| formula | symmetry | system | functional | remark | highest zone-center phonon [cm-1] | measured |
|---|---|---|---|---|---|---|
| CaCuO2 | P4/mmm | - | PBEsol | without LO-TO splitting | 603 | CaCuO2 (infinite-layer, P4/mmm): highest zone-centre phonon = 573 cm⁻¹ (film, 300 K, infrared reflectivity) |
| RuPt | P4/mmm | - | PBEsol | without LO-TO splitting | 211 | - |
| Mg2PbSiP4 | No. 82 | - | PET-OMat-S (machine-learned potential) | without LO-TO splitting | 446 | - |
| In2BN2As | No. 156 | - | PBEsol | without LO-TO splitting | 1115 | - |
| Sc4InYN6 | No. 12 | - | PBEsol | without LO-TO splitting | 614 | - |
| Co4ZrTaSi4 | No. 65 | biaxial ε_∥ = +1.6%, (001) plane | r2SCAN | without LO-TO splitting | 518 | - |
| HfFe5 | No. 216 | 7.5 GPa | PET-OMat-S (machine-learned potential) | without LO-TO splitting | 415 | - |
| ordered MgS0.25Se0.75 | No. 121 | - | PBEsol | without LO-TO splitting | 321 | - |
| CaVZnF6 | No. 149 | at the lattice parameters of SrVZnF6 | PBEsol | without LO-TO splitting | 389 | - |
| Bi2OSe2 | No. 12 | at the lattice parameters of Bi2OS2 | SevenNet-0+D3(BJ) (machine-learned potential) | without LO-TO splitting | 463 | - |
| Ag2GaBSe4 | I-4 | - | r2SCAN | without LO-TO splitting | 536 | - |
| CaNa2SiSTe3 | No. 8 | - | HSE06 | without LO-TO splitting | 505 | - |
| MgLa2SiO6 | R-3 | - | r2SCAN+D3(BJ) | without LO-TO splitting | 785 | - |
| Cu2SnS2Se | No. 44 | - | PBEsol | without LO-TO splitting | 333 | - |
| MnP-type palladium monosilicide | No. 62 | biaxial ε_∥ = -3.6%, (100) plane | PET-OMat-S (machine-learned potential) | without LO-TO splitting | 386 | - |
| Mn3Pt2 | P4/mmm | +2% uniaxial strain along [100] | PET-OMat-S (machine-learned potential) | not the ground state; without LO-TO splitting | 253 | - |
| TiAuSi2 | No. 123 | - | HSE06 | without LO-TO splitting | 305 | - |
| rock-salt chromium monocarbide | - | - | LDA | without LO-TO splitting | 491 | - |
| CdZn4Se4Te | No. 44 | 1.5 GPa | HSE06 | without LO-TO splitting | 235 | - |
| HfRuIrAl | No. 216 | at the lattice parameters of TiRuIrAl | r2SCAN | without LO-TO splitting | 337 | - |
| wurtzite-derived Mg2PN3 | - | - | r2SCAN | without LO-TO splitting | 1007 | - |
| CaCdPH | No. 166 | - | SevenNet-l3i5 (machine-learned potential) | without LO-TO splitting | 1175 | - |
| Ba2AgAu4As3 | No. 115 | - | PBEsol | without LO-TO splitting | 195 | - |
| inverse perovskite Ca3SnO | - | biaxial ε_∥ = +1.5%, (110) plane | LDA | without LO-TO splitting | 318 | - |
| CuBC4N4 (copper(I) tetracyanoborate) | No. 215 | under biaxial strain of -2.4% in the (001) plane, other dimensions fixed | PBEsol | without LO-TO splitting | 2309 | - |
| HfTiSe2Te2 | No. 164 | - | BEEF-vdW | without LO-TO splitting | 254 | - |
| Na2KAt3 | No. 164 | - | PBEsol | without LO-TO splitting | 154 | - |
| ordered MgAs0.5P3.5 | No. 1 | biaxial ε_∥ = -1%, (001) plane | HSE06 | without LO-TO splitting | 499 | - |
| FeRh3Al2 | No. 123 | - | HSE06 | without LO-TO splitting | 376 | - |
| Al (aluminium) | No. 191 | - | GAM | without LO-TO splitting | 383 | - |
| Au2Cu3AgIn2 | No. 21 | - | PBEsol | without LO-TO splitting | 188 | - |
| Nb3Au2 | No. 139 | biaxial ε_∥ = -2.4%, (001) plane | MACE-MPA-0 (machine-learned potential) | without LO-TO splitting | 215 | - |